Crystal; Symmetry; System; Theory; Remark; Result; observed
MoCoNi2(001); Cmcm, #63; 4.1 Å slab; DFT-r2SCAN; -; surface formation energy 2.41 J m-2; -
SrRuZnP; P4/nmm; -; vdW-DF2; -; D(E) averaged from about 0.4 eV below to about 0.4 eV above E_F 0.436 states/eV per atom; -
LiUFe4P4; Cmmm, #65; S substitutional on P (S_P) (site 1 of 2), with 8.33% sulfur; TM; -; D(E) averaged from about 0.4 eV below to about 0.4 eV above E_F 0.768 states/eV per atom; -
BaMgAg; P4/nmm, #129; -; r2SCAN+SOC; -; mean atomic volume 31.9 Å^3/atom; -
TiSn4S5Se5; -; two-dimensional crystal; r2SCAN+rVV10; doubtful; electron affinity (EA) 5.75 eV; -
L12 AuCu3; Pm-3m, #221; Hf substitutional on Au (Hf_Au), substituted fraction x = 1/8; DFT-r2SCAN; -; D(E) averaged from about 0.4 eV below to about 0.4 eV above E_F 0.323 states/eV per atom; -
Sn2Ge3SSe4; Cm, #8; Al substitutional on Sn (Al_Sn) (next to 6 Se), substituted fraction x = 1/6; BEEF-vdW; doubtful: it includes the strain energy of another functional's geometry; substitutional energy 0.38 eV; -
Rb4In2S5; P-1, #2; N substitutional on S (N_S) (site 3 of 5), with 5% nitrogen; r2SCAN0; -; "computed largest gap near E_F 3.633 eV; computed energy of the lowest unoccupied state relative to the highest occupied state 3.633 eV; net spin magnetic moment per cell 1 Bohr magnetons; largest on-site spin moment 0.621 Bohr magnetons"; -
Ta4In; I4/m, #87; -; DFT-PBEsol; -; D(E) averaged from about 0.2 eV below to about 0.2 eV above E_F 0.771 states/eV per atom; -
MgLa4Ru; F-43m; -; DFT-r2SCAN; -; a-axis length 14.32 Å; a = 14.336 Å (powder X-ray diffraction)
MgCdSSe(110); P4/mmm, #123; 8.2 Å slab; PBEsol+D3(BJ); -; computed electronic band gap 0.00 eV; -
LaRhCuZn; R3m; (11-20) surface, 8.5 Å film; DFT-HSE06; -; D(E) averaged from about 0.2 eV below to about 0.2 eV above E_F 0.479 states/eV per atom; -
InGa2YSc2N6; Amm2, #38; -; DFT-HSE06; -; computed electronic band gap 1.00 eV; -
TiCu2Ni3; Imm2; -; DFT-r2SCAN; -; mean atomic volume 11.8 Å^3/atom; -
WGe2; I4/mmm, #139; Mg substitutional on W (Mg_W), substituted fraction x = 1/9; DFT-HSE06; -; D(E) averaged from about 0.4 eV below to about 0.4 eV above E_F 0.196 states/eV per atom; -
Rh2InSn(100); I4/mmm, #139; 4.4 Å slab; DFT-HSE06; -; work function φ 4.53 eV; -